First-principles data

Task: estimate the PET-MAD-S 1.6 (machine-learned potential) result for WMoC (R3m, no. 160).
Answer: volume 12.3 Å3/atom

Task: estimate the LDA result for SnWS$_{2}$Se$_{2}$ (P2/m, no. 10) (pressurized to 1 GPa).
Answer: average DOS within approximately ±0.2 eV of the Fermi level 0.418 states/eV per atom

Task: estimate the PBE result for ScInGa$_{2}$O$_{6}$ (R3, no. 146) (-1.2% uniaxial deformation along [1-100]) (remark: doubtful).
Answer: hole eff. mass (directional harmonic avg.) 1.876 m0

Task: estimate the PBE+D4 result for Al$_{3}$PAsSb (Cm, no. 8).
Answer: ΔE$_{f}$ -0.34 eV per atom

Q: What does PBEsol give for tantalum carbide (TaC) (Fm-3m, no. 225) (with the lattice vectors of VC)?
A: The average DOS within approximately ±0.2 eV of the Fermi level is 0.251 states/eV per atom, the mean Fermi speed is 11.05 10⁵ m/s, the polycrystalline shear modulus in the Voigt-Reuss-Hill approximation is 387.5 GPa, the Hill-averaged Young's modulus is 1000 GPa, the C11 is 1789 GPa and the C12 is 297.7 GPa.
Experiment gives unstrained TaC (B1, Fm-3m) a shear modulus of 220 GPa (300 K). Experiment gives unstrained TaC (face-centered cubic, Fm-3m) a Young's modulus of 537 GPa.

Task: estimate the PBEsol result for a two-dimensional crystal of WSSe (uniaxially strained in-plane by +3%, normal to a shortest lattice vector).
Answer: unit cell dimension a 3.193 angstrom, lattice parameter b 5.717 angstrom, average nearest-neighbour interatomic distance 2.445 angstrom, separation of the outermost nuclei along the surface normal 3.345 angstrom, min. Se–1NN distance 2.522 angstrom and distance from Se to its farthest first-shell neighbor 2.553 angstrom

Q: What does MACE-MPA-0 (machine-learned potential) give for PdCoNi (P-6m2, no. 187)?
A: The ΔE$_{f}$ is 0.11 eV per atom.

Q: What does PET-OMat-S (machine-learned potential) give for Nb$_{3}$P (I-42m, no. 121)?
A: The volume is 16.7 Å3/atom.

Q: What does r2SCAN give for tetragonal SrC2 (I4/mmm)?
A: The calculated energy gap is 2.00 eV.

Q: What does MACE-MPA-0 (machine-learned potential) give for ordered Na$_{0.5}$Li$_{0.5}$Ta$_{0.5}$Nb$_{0.5}$O$_{3}$ (R3, no. 146)?
A: The volume is 12.5 Å3/atom.

Q: What does r2SCAN give for LiCdPtSn (F-43m, no. 216)?
A: The volume is 17.5 Å3/atom.

Task: estimate the PBE result for InAl3Sb4 (Pm).
Answer: volume 31.7 Å3/atom

Task: estimate the PBE result for Si$_{4}$C$_{3}$Ge (P3m1, no. 156).
Answer: average DOS within approximately ±0.2 eV of the Fermi level 0.218 states/eV per atom

Task: estimate the r2SCAN result for K2Sr8Si3S5 (Fmm2) (at 0.5 GPa).
Answer: volume 29.5 Å3/atom

Q: What does HSE06@PBE give for ordered PbHgSe$_{0.5}$Te$_{1.5}$ (Cm, no. 8) (-1.2% uniaxial deformation along [010])?
A: The calculated lowest direct band-gap energy E$_{dir}$ is 1.194 eV.

Q: What does LDA give for SnZnSSe (P-6m2, no. 187) (pressurized to 4 GPa)?
A: The volume is 23.2 Å3/atom.

Q: What does SevenNet-l3i5 (machine-learned potential) give for GeSiO4 (C2) (+1.2% uniaxial strain along [100])?
A: The strain-induced change in total energy is 0.413 meV atom⁻¹ and the applied uniaxial stress (σ > 0 for tension) is 0.701 GPa.

Task: estimate the PBE result for antifluorite beryllium carbide (+3% uniaxial deformation along [110]).
Answer: strain-induced change in total energy 8.479 meV atom⁻¹ and applied uniaxial stress (σ > 0 for tension) 12.98 GPa

Task: estimate the r2SCAN result for MnPtGe (P63/mmc) (spins ferromagnetic).
Answer: average DOS within approximately ±0.4 eV of the Fermi level 0.439 states/eV per atom, degree of spin polarisation around E$_{F}$ -17.73 % and largest single-site spin moment (m$_{max}$) 3.901 Bohr magnetons

Task: estimate the r2SCAN result for ordered AgMg$_{0.5}$Hg$_{0.5}$AsS$_{3}$ (P1, no. 1) (-0.75% uniaxial deformation along [100]).
Answer: unit cell dimension a 6.505 angstrom, lattice parameter b 6.578 angstrom, cell parameter along the c axis 7.778 angstrom, ρ 4.885 g cm⁻³, average nearest-neighbour interatomic distance 2.347 angstrom and min. S–1NN distance 2.239 angstrom

Task: estimate the r2SCAN result for NiCuAl$_{2}$ (P4/mmm, no. 123) (remark: doubtful: it includes the strain energy of another functional's geometry).
Answer: ΔE$_{f}$ -0.48 eV per atom

Q: What does r2SCAN give for GaAl2N3 (Immm) (-2% biaxial strain in the (001) plane)?
A: The calculated lowest direct band-gap energy E$_{dir}$ is 3.262 eV.
Measurements on GaAl2N3 (alloy, P63mc) find a band gap of 4.87 eV (film, optical transmittance and reflectance).

Task: estimate the PBEsol result for a two-dimensional crystal of germanium selenide (GeSe) (with the lattice vectors of GeS).
Answer: ionisation energy 3.64 eV

Task: estimate the r2SCAN+rVV10 result for GaBN2 (P-6m2).
Answer: calculated lowest direct band-gap energy E$_{dir}$ 2.045 eV

Q: What does PBE give for AuZnP$_{3}$ (C2/m, no. 12) (+3% strain along [100], no Poisson relaxation)?
A: The average DOS within approximately ±0.2 eV of the Fermi level is 0.208 states/eV per atom.

Task: estimate the PBE result for LaNdBi$_{2}$ (R-3m, no. 166) (+3% isotropic strain within the (0001) plane).
Answer: magnetization M 0.80 μ_B/atom

Q: What does r2SCAN give for HfSTe (P3m1, no. 156) (+2% uniaxial deformation along [11-20])?
A: The average DOS within approximately ±0.2 eV of the Fermi level is 0.117 states/eV per atom.

Task: estimate the PBEsol result for Nb4TaN5 (P-6m2).
Answer: unit cell dimension a 2.932 angstrom, cell parameter along the c axis 14.30 angstrom, ρ 9.710 g cm⁻³, average nearest-neighbour interatomic distance 2.214 angstrom, min. N–1NN distance 2.213 angstrom and distance from N to its farthest first-shell neighbor 2.222 angstrom

Q: What does PBE give for YSc$_{5}$N$_{6}$ (P-3m1, no. 164) (-2.4% isotropic strain within the (0001) plane)?
A: The average DOS within approximately ±0.4 eV of the Fermi level is 0.043 states/eV per atom.

Task: estimate the PBEsol result for Ag6TeSe5 (P3m1).
Answer: volume 24.9 Å3/atom

Q: What does rev-vdW-DF2 give for ordered ReSe0.25Te1.75 (P3m1, #156) (in the unit cell of W4SeTe7) (remark: doubtful)?
A: The average DOS within approximately ±0.4 eV of the Fermi level is 0.928 states/eV per atom.

Task: estimate the PBEsol result for a two-dimensional crystal of ordered Hf$_{0.75}$Ti$_{0.25}$Se$_{2}$ (uniaxially strained in-plane by -0.5%, normal to a shortest lattice vector).
Answer: electron affinity 5.32 eV